Q: What does PET-OMat-S (machine-learned potential) give for the lead silver zinc phosphide Pb3Ag2Zn2P4 in P-3m1?
A: The atomic volume is 22.3 A^3/atom.

Q: What does HSE06 hybrid DFT give for ordered In0.5Al0.5BSb2 in I-42m?
A: The atomic volume is 24.4 A^3/atom.

Task: estimate the HSE06 hybrid DFT result for Ni7Au2 intermetallic in P-62m (remark: doubtful).
Answer: atomic volume 13.4 A^3/atom

Q: What does PET-OMat-S (machine-learned potential) give for the lanthanum nickel zinc oxide La2NiZnO6 in C2/m?
A: The atomic volume is 11.9 A^3/atom.

Q: What does r2SCAN meta-GGA give for AuAg6 intermetallic in R-3m (P = 5 GPa)?
A: The atomic volume is 16.8 A^3/atom.

Q: What does HSEsol give for TiVIr6 in P-6m2?
A: The atomic volume is 13.6 A^3/atom.

Task: estimate the rev-vdW-DF2 result for SnHf2S2Se4 in P3m1 (P = 1 GPa).
Answer: atomic volume 23.6 A^3/atom

Task: estimate the PET-OMAD-S (machine-learned potential) result for Pd4CuAu intermetallic in C2/m.
Answer: atomic volume 14.5 A^3/atom

Task: estimate the DFT (PBEsol) result for AgAuAl intermetallic in Cmcm.
Answer: atomic volume 16.0 A^3/atom

Q: What does PET-MAD-S 1.6 (machine-learned potential) give for C14H18Br2At2N2 in P-1?
A: The atomic volume is 13.8 A^3/atom.

Task: estimate the HSE06 hybrid DFT result for BeNaKGeCl6 in R3 ((0001) plane strained biaxially by +2%).
Answer: atomic volume 29.8 A^3/atom

Task: estimate the SevenNet-0+D3(BJ) (machine-learned potential) result for TaCl3Br in C2/m.
Answer: atomic volume 26.1 A^3/atom

Q: What does r2SCAN+D3(BJ) give for C14H4S12 in P2_1 (uniaxial strain ∥ [100]: -1.6%) (remark: doubtful: the cell isn't fully relaxed)?
A: The atomic volume is 15.6 A^3/atom.
When unstrained C14H4S12 (P21) is measured, the volume is 16.21 Å³/atom (210 K, diffraction).

Task: estimate the DFT (PBEsol) result for Y4Ir3Au intermetallic in P4/mmm (P = 6 GPa).
Answer: atomic volume 19.3 A^3/atom

Task: estimate the DFT (PBEsol) result for Nb2Ti4Cu3 intermetallic in P-3m1.
Answer: atomic volume 14.8 A^3/atom

Q: What does Stillinger-Weber (force field) give for ordered Cd0.25Hg0.75S0.75Se0.25 in Amm2?
A: The atomic volume is 25.7 A^3/atom.

Task: estimate the HSE06 hybrid DFT result for Na3AuTe2 in I4132 (+1.2% uniaxial strain along [111]).
Answer: atomic volume 31.1 A^3/atom

Task: estimate the r2SCAN meta-GGA result for Co2AgCu intermetallic in Cm.
Answer: atomic volume 12.7 A^3/atom

Q: What does DFT (PBEsol) give for Fe3CoMnNi intermetallic in P4mm ((001) plane strained biaxially by +1.6%)?
A: The atomic volume is 11.1 A^3/atom.

Q: What does r2SCAN meta-GGA give for Pd3Ag intermetallic in Cmmm?
A: The atomic volume is 15.5 A^3/atom.

Q: What does r2SCAN+rVV10 give for Ge3S2Te4 in P3m1 (+1% biaxial strain in the (0001) plane)?
A: The atomic volume is 25.7 A^3/atom.

Q: What does r2SCAN meta-GGA give for Rh6SnPb intermetallic in Cm?
A: The atomic volume is 15.4 A^3/atom.

Task: estimate the DFT (PBEsol) result for PdNi2Cu2In in P3m1.
Answer: atomic volume 12.9 A^3/atom

Task: estimate the r2SCAN+D3(BJ) result for C2N4O4Te3 in C2/c (at 6 GPa).
Answer: atomic volume 14.0 A^3/atom

Task: estimate the Stillinger-Weber (force field) result for HgZn4S2Se3 in R3m.
Answer: atomic volume 22.6 A^3/atom

Q: What does DFT (PBEsol) give for full-Heusler TiFe2Ge in Fm-3m?
A: The atomic volume is 11.7 A^3/atom.

Task: estimate the PET-MAD-S 1.6 (machine-learned potential) result for ordered BeAg2Si0.5Ge0.5Te4 in Amm2.
Answer: atomic volume 28.6 A^3/atom

Task: estimate the MACE-MPA-0 (machine-learned potential) result for Co3Pd5 in P2/m (remark: not the ground state).
Answer: atomic volume 14.0 A^3/atom

Q: What does r2SCAN+D3(BJ) give for C7H7NO2Se4 in P2_1/c?
A: The atomic volume is 12.7 A^3/atom.

Task: estimate the r2SCAN meta-GGA result for the yttrium molybdenum oxide Y3MoO6 in R-3 ((10-10) plane strained biaxially by +3%) (remark: doubtful: a missing or small moment may come from starting with too little spin, or none).
Answer: atomic volume 13.5 A^3/atom

Task: estimate the DFT (PBEsol) result for the platinum boride Pt3B2 in Imma.
Answer: atomic volume 12.4 A^3/atom

Task: estimate the vdW-DF3-opt2 result for rock-salt InAs (P = 1 GPa).
Answer: atomic volume 22.9 A^3/atom
In the lab, InAs (F-43m) at ambient pressure shows a volume of 27.79 Å³/atom (diffraction).